{"formula": "TiNi austenite", "xc": "DFT-PBEsol", "V/N [Å3/atom]": 13.1, "experiment": "TiNi (P21/m): volume 13.68 Å³/atom (diffraction)"}
{"formula": "Fe", "sg": "I4/mmm", "case": "+2.4% biaxial strain in the (001) plane", "xc": "DFT-PBE", "a-axis length [Å]": 2.475, "c-axis length [Å]": 3.619, "crystallographic density D_x [g/cm³]": 8.365, "average nearest-neighbor distance [Å]": 2.475, "smallest first-neighbour distance of iron [Å]": 2.475, "longest Fe–neighbour distance in the first coordination sphere [Å]": 2.517, "experiment": "unstrained Fe (α (bcc), Im-3m): density 7.86 g/cm³"}
{"formula": "monoclinic K2Na2H4SeS3", "sg": "Cm, No. 8", "case": "sheared by +2.25% between the [100] and [010] axes", "xc": "LAK", "harmonic average of the effective mass of holes over crystal directions [m₀]": 0.988}
{"formula": "Li2GeWO6", "sg": "P4/m", "xc": "DFT-HSE06", "calculated lowest direct band-gap energy E_dir [eV]": 3.566}
{"formula": "W2MoS3Se3", "case": "sheet, +1.2% uniaxial strain in its plane, at right angles to a shortest lattice vector", "xc": "DFT-r2SCAN", "remark": "doubtful", "electron affinity χ [eV]": 3.91}
{"formula": "FeSi", "sg": "Fm-3m", "xc": "DFT (LDA)", "remark": "not the ground state", "average DOS within approximately ±0.2 eV of the Fermi level [states/eV per atom]": 1.526, "mean Fermi speed [10⁵ m/s]": 2.289, "spin polarisation of the electronic states near the Fermi level [%]": -56.88, "largest atomic spin magnetic moment [μB]": 1.092}
{"formula": "RuNiIrAl2", "sg": "I4mm", "xc": "MACE-MPA-0 (machine-learned potential)", "remark": "doubtful: it relaxed to a cell whose proportions differ from the given one's by over 8%", "lowest q = 0 optical phonon frequency ν_opt (minus sign if imaginary) [1/cm]": 118.4}
{"formula": "cubic LiPdZn2", "sg": "Fm-3m, No. 225", "case": "at p = 5 GPa", "xc": "DFT-PBEsol", "average DOS within approximately ±0.2 eV of the Fermi level [states/eV per atom]": 0.301, "mean Fermi speed [10⁵ m/s]": 10.64, "Hill shear modulus [GPa]": 32.47, "polycrystalline Young's modulus (Hill) [GPa]": 89.76, "stiffness matrix element C11 [GPa]": 134.9, "stiffness matrix element C12 [GPa]": 123.3}